{"compound": "tetragonal Ga₄Pt₅Mn", "space_group": "P4/mmm, tetragonal", "method": "PBEsol", "lowest zone-centre optic mode frequency (negative when imaginary) [cm-1]": 28.14}
{"compound": "orthorhombic V₂Hf₂SiGe", "space_group": "Cmmm, orthorhombic", "method": "r2SCAN", "density [g/cm^3]": 9.606, "mean nearest-neighbour (NN) spacing [Å]": 2.610, "unit cell dimension a [Å]": 5.209, "unit-cell parameter b [Å]": 14.27, "cell parameter along the c axis [Å]": 5.206}
{"compound": "rhombohedral AgI₃", "space_group": "R-3m, rhombohedral", "system": "6 GPa", "method": "GFN1-xTB (tight binding)", "theoretical band-gap energy [eV]": 0.00}
{"compound": "trigonal MnCo", "space_group": "P3m1, trigonal", "system": "+2.4% biaxial strain parallel to (10-10)", "method": "TPSS", "magnetic moment [μB/atom]": 0.84}
{"compound": "trigonal Ru₂Si₃ (diruthenium trisilicide)", "space_group": "P-3m1, trigonal", "method": "RPA@r2SCAN", "ΔHf [eV/atom]": -0.29}
{"compound": "trigonal Lu₄AgLi₃Se₈", "space_group": "P-3m1, trigonal", "method": "LDA", "remark": "doubtful: it includes the strain energy of another functional's geometry", "ΔHf [eV/atom]": -1.53}
{"compound": "SrPt4Sn", "space_group": "F-43m", "system": "on the lattice of SrAu4Sn", "method": "PBEsol", "N(E) within ~0.2 eV of EF [states/eV per atom]": 0.609}
{"compound": "monoclinic NiTa₂As", "space_group": "P2₁/m, monoclinic", "method": "vdW-DF-cx", "N(E) within ~0.2 eV of EF [states/eV per atom]": 0.516}
{"compound": "tetragonal Pd₂La₃O₇", "space_group": "I4/mmm, tetragonal", "method": "PBEsol+DMFT", "largest screened d-shell local moment in the paramagnetic phase [μB]": 0.237, "max. d-shell μ_inst [μB]": 1.150, "quasiparticle mass enhancement": 1.434}
{"compound": "rhombohedral Ga₃In₄P₆Sb", "space_group": "R3m, rhombohedral", "method": "HISS+SOC", "theoretical Eg^dir [eV]": 0.404}
{"compound": "trigonal Al₄GaBAs₆", "space_group": "P3m1, trigonal", "method": "PBEsol", "atomic volume [Å^3/atom]": 21.4}
{"compound": "hexagonal KRb₂As", "space_group": "P6₃/mmc, hexagonal", "method": "MACE-MPA-0 (machine-learned potential)", "lowest zone-centre optic mode frequency (negative when imaginary) [cm-1]": 41.20}
{"compound": "tetragonal Sr₂SnO₄ (distrontium stannate)", "space_group": "P4₂/ncm, tetragonal", "system": "-0.5% axial strain in the [001] direction", "method": "PBEsol", "median of the optical transition energies [eV]": 8.427, "strain energy per atom [meV/atom]": 0.198, "axial stress under uniaxial loading (tensile positive) [GPa]": -0.751}
{"compound": "monoclinic Hg₂Cd₅STe₆", "space_group": "Cm, monoclinic", "method": "B3LYP", "theoretical Eg^dir [eV]": 1.129}
{"compound": "tetragonal Pt₃ReSc₂Si₄", "space_group": "P-4m2, tetragonal", "method": "LDA", "N(E) within ~0.2 eV of EF [states/eV per atom]": 0.437}
{"compound": "rhombohedral C₆F₁₅P", "space_group": "R-3, rhombohedral", "method": "r2SCANh", "theoretical band-gap energy [eV]": 6.15}
{"compound": "tetragonal Cu₃FeHf₄", "space_group": "P4/mmm, tetragonal", "method": "r2SCAN", "density [g/cm^3]": 12.09, "mean nearest-neighbour (NN) spacing [Å]": 2.767, "unit cell dimension a [Å]": 3.197, "cell parameter along the c axis [Å]": 12.90, "mean distance between the Hf site and its first-shell neighbors [Å]": 2.890}
{"compound": "tetragonal NiMn₄Ta₅", "space_group": "P4/mmm, tetragonal", "system": "(001) in-plane biaxial strain of +3%, no out-of-plane cell relaxation", "method": "r2SCAN+SOC", "N(E) within ~0.2 eV of EF [states/eV per atom]": 0.609}
{"compound": "rhombohedral SnBi₂PtO₆", "space_group": "R3, rhombohedral", "method": "HSE06", "theoretical band-gap energy [eV]": 0.00}
{"compound": "orthorhombic TaTlF₈", "space_group": "Amm2, orthorhombic", "method": "WC", "atomic volume [Å^3/atom]": 14.1}
{"compound": "monoclinic ordered WTe₁.₇₅S₀.₂₅", "space_group": "Pm, monoclinic", "system": "+0.75% biaxial strain parallel to (001)", "method": "HSEsol", "theoretical band-gap energy [eV]": 0.00}
{"compound": "orthorhombic RuF₂Cl₂", "space_group": "Cmmm, orthorhombic", "system": "at the lattice parameters of RuF₂Br₂", "method": "rVV10", "theoretical band-gap energy [eV]": 0.68}
{"compound": "L12 GaFe₃", "system": "+1% axial strain in the [110] direction", "measured": "unstrained GaFe3 (Pm-3m): volume = 12.67 Å³/atom (diffraction)", "method": "r2SCAN", "atomic volume [Å^3/atom]": 12.1}
{"compound": "orthorhombic Sn₄CoRuCa₂", "space_group": "Amm2, orthorhombic", "system": "(001) in-plane biaxial strain of +1.5%, no out-of-plane cell relaxation", "method": "r2SCAN", "mean nearest-neighbour (NN) spacing [Å]": 2.773, "shortest Ru–neighbor distance in the first coordination shell [Å]": 2.746, "longest Ru–neighbour distance in the first coordination sphere [Å]": 3.276}
{"compound": "double perovskite NiMnSc₂O₆", "method": "HSE06", "remark": "doubtful: it includes the strain energy of another functional's geometry", "ΔHf [eV/atom]": -2.69}
{"compound": "rhombohedral Zn₄RbP₃", "space_group": "R-3m, rhombohedral", "method": "r2SCAN", "theoretical Eg^dir [eV]": 0.934}
{"compound": "cubic VKN₂", "space_group": "Fd-3m, cubic", "method": "PBEsol", "electron effective mass m* [m₀]": 0.20}
{"compound": "tetragonal TiS₂ (titanium disulphide)", "space_group": "P4₂/nmc, tetragonal", "method": "r2SCAN+D3(BJ)", "isotropic shear modulus μ (Hill approximation) [GPa]": 12.86, "Hill Young's modulus EH [GPa]": 32.73, "elastic tensor component C11 [GPa]": 72.30, "elastic tensor component C12 [GPa]": 8.42, "elastic tensor component C13 [GPa]": 11.67}
{"compound": "hexagonal PbNb₂C", "space_group": "P6₃/mmc, hexagonal", "method": "PET-OMAD-S (machine-learned potential)", "incompressibility [GPa]": 143}
{"compound": "cubic AgY₂Mg", "space_group": "Fm-3m, cubic", "method": "WC", "remark": "doubtful: it includes the strain energy of another functional's geometry", "energy difference ΔE with respect to the P4/mmm phase [meV/atom]": 44.62}
{"compound": "ErSBr", "space_group": "Pmmn", "method": "rVV10+SOC", "highest spin moment of any atom [μB]": 2.666, "largest absolute orbital contribution to an atom's magnetic moment [μB]": 2.008}
{"compound": "tetragonal Pt₈Mg", "space_group": "I4/mmm, tetragonal", "method": "EAM (force field)", "lowest zone-centre optic mode frequency (negative when imaginary) [cm-1]": 71.35}